Task: estimate the HSE06 hybrid DFT result for O_i^{0} in V2MgO2F6 [C2] (simulation box of 33 atoms) (remark: doubtful).
Answer: calculated widest gap in the density of states around EF 3.030 eV

Q: What does HSE06 hybrid DFT give for cadmium mercury zinc sulfide (Cd4HgZnS6) [P3m1]?
A: The calculated widest gap in the density of states around EF is 1.684 eV and the calculated ε(lowest unoccupied) − ε(highest occupied) is 1.684 eV.

Q: What does r2SCAN meta-GGA give for a neutral O vacancy in HMnOCl [Cmc21] (32-atom cell)?
A: The calculated widest gap in the density of states around EF is 2.762 eV and the calculated ε(lowest unoccupied) − ε(highest occupied) is 2.762 eV.

Q: What does HISS give for V_O^{0} (site 1 of 4) in AlSeO4F [P-1] (simulation box of 28 atoms)?
A: The calculated widest gap in the density of states around EF is 5.905 eV and the calculated ε(lowest unoccupied) − ε(highest occupied) is 5.905 eV.

Q: What does HSE06 hybrid DFT give for F_i^{0} in cesium mercury aluminum fluoride (CsHgAlF6) [P312] (simulation box of 27 atoms)?
A: The calculated widest gap in the density of states around EF is 4.358 eV, the calculated ε(lowest unoccupied) − ε(highest occupied) is 0.912 eV, the total spin moment per cell is 1 μ_B and the maximum local spin moment is 0.485 μ_B.

Q: What does HSE06 hybrid DFT give for Al_Mg in ordered Mg0.5Hg0.5Te [C2/c] (doped with 12.5% aluminum)?
A: The calculated widest gap in the density of states around EF is 1.195 eV and the calculated ε(lowest unoccupied) − ε(highest occupied) is 0.000 eV.

Q: What does DFT (PBEsol) give for Se_Cl in AgCsBr2Cl [I4/mmm] (site fraction 1/6) (remark: doubtful: the moment doesn't fit the electron count, so bands are partly filled on this k-mesh)?
A: The calculated widest gap in the density of states around EF is 1.254 eV and the calculated ε(lowest unoccupied) − ε(highest occupied) is 0.000 eV.

Task: estimate the r2SCAN meta-GGA result for Pd_Si in eulytite (Bi4Si3O12) (site fraction 1/6).
Answer: calculated widest gap in the density of states around EF 1.711 eV and calculated ε(lowest unoccupied) − ε(highest occupied) 0.499 eV
Experiment gives undoped Bi4Si3O12 (I-43d) an optical gap of 4.35 eV (single crystal, transmission cut-off wavelength).

Task: estimate the DFT (PBEsol) result for cadmium zinc oxide (CdZn5O6) [C222].
Answer: calculated widest gap in the density of states around EF 0.330 eV and calculated ε(lowest unoccupied) − ε(highest occupied) 0.330 eV

Task: estimate the HSE06 hybrid DFT result for H_i^{0} in cesium lithium manganese hydride (Cs2LiMnH6) [P-3] (simulation box of 30 atoms).
Answer: calculated widest gap in the density of states around EF 2.871 eV, calculated ε(lowest unoccupied) − ε(highest occupied) 2.871 eV, total spin moment per cell 5 μ_B and maximum local spin moment 2.143 μ_B

Q: What does r2SCAN meta-GGA give for MgCd3Hg3Te7 [Cm]?
A: The calculated widest gap in the density of states around EF is 0.429 eV and the calculated ε(lowest unoccupied) − ε(highest occupied) is 0.429 eV.

Task: estimate the HSE06 hybrid DFT result for Ga5InPAs5 [Pm].
Answer: calculated widest gap in the density of states around EF 1.247 eV and calculated ε(lowest unoccupied) − ε(highest occupied) 1.247 eV

Task: estimate the vdW-DF-cx result for Cs_K in orthorhombic perovskite NbKO3 (doped with 25% cesium).
Answer: calculated widest gap in the density of states around EF 2.450 eV and calculated ε(lowest unoccupied) − ε(highest occupied) 2.450 eV

Q: What does DSH give for H2PbAlO2F3 [P-1]?
A: The calculated widest gap in the density of states around EF is 7.788 eV and the calculated ε(lowest unoccupied) − ε(highest occupied) is 7.788 eV.

Q: What does r2SCAN meta-GGA give for Au_Cd (site 1 of 4) in Zn2Cd4S5Se [P3m1] (site fraction 1/12) (remark: doubtful: the moment doesn't fit the electron count, so bands are partly filled on this k-mesh)?
A: The calculated widest gap in the density of states around EF is 0.675 eV and the calculated ε(lowest unoccupied) − ε(highest occupied) is 0.000 eV.

Task: estimate the HSE06+D3(BJ) result for I [C2].
Answer: calculated widest gap in the density of states around EF 1.643 eV and calculated ε(lowest unoccupied) − ε(highest occupied) 1.643 eV
As measured, I2 (orthorhombic) has a band gap of 1.3 eV (approximate value).